* FeNbTe4 (P2/m): DFT (r2SCAN) electronic DOS in a window of about ±0.2 eV centered on the Fermi energy 0.570 states/eV per atom, spin polarization ratio near the Fermi energy 2.72 %, maximum site-projected spin moment 2.485 μB
* NiPd (Pm-3m): DFT (LDA) magnetic moment per atom 0.00 μ_B/atom
* Rb2NiF6 (Fm-3m), +3% biaxial strain in the (001) plane: AM05 energy difference ΔE with respect to the unstrained lattice 2.679 meV/atom, mean biaxial stress (tension positive) 0.808 GPa
* GeI4 (P-43m): rev-vdW-DF2 (remark: without LO-TO splitting) highest optical phonon frequency at Γ 230 cm-1
* CeYCo6B4 (P6/mmm), -1.5% biaxial strain in the (0001) plane: DFT (r2SCAN) atomic volume 10.6 Å³ per atom
* Cs4HgNi3F12 (Cmmm): PBE+U atomic volume 16.5 Å³ per atom
* LiAlHf2O6 (Pmm2): DFT-PBEsol computed energy gap 2.13 eV
* W2GeSiO8 (I-4): SevenNet-l3i5 (machine-learned potential) C44 61.70 GPa, ν_VRH 0.372, aggregate compressional wave velocity VP 6.432 km/s, shear sound speed (polycrystalline) 2.903 km/s, elastic Debye temperature θD 448.5 K
* MgSnAs2 (R3m), +1.5% uniaxial strain along [11-20], other dimensions held: DFT-PBE energy difference ΔE with respect to the unstrained lattice 1.954 meV/atom, uniaxial normal stress (compression negative) 1.126 GPa
* LiAg2CrO3 (P42/mnm): PBE+U computed Eg sampled on the k-grid (possibly larger than the full-zone gap, set to 0 when less than 0.1 eV) 0.37 eV
* Mo3Sb7 (Im-3m): PW91 computed energy gap 0.00 eV
* TaVN2 (P-6m2), at 6 GPa: DFT-PBEsol electronic DOS in a window of about ±0.2 eV centered on the Fermi energy 0.094 states/eV per atom
* NiAl2 (I4/mmm), +2.25% shear strain between [001] and [100]: DFT-PBE electronic DOS in a window of about ±0.2 eV centered on the Fermi energy 0.259 states/eV per atom, average Fermi velocity 8.126 10⁵ m/s, energy difference ΔE with respect to the unstrained lattice 2.275 meV/atom, tangential stress 2.388 GPa
* TaRu11 (R32): GFN1-xTB (tight binding) (remark: without LO-TO splitting) highest optical phonon frequency at Γ 212 cm-1
* wurtzite LiBr, under uniaxial strain of -4.5% in the [1-100] direction: B3PW91 computed energy gap 6.58 eV [experiment: unstrained LiBr (Fm-3m): band gap = 7.6 eV]
* W3O8 (Cmmm), +1.5% equibiaxial strain in (001): AM05 computed energy gap 0.00 eV